Y8Co5 (P21/c): theory against experiment

Volume
- calculated, r2SCAN: 23.88 Å³/atom
- lab: 23.95 Å³/atom (diffraction)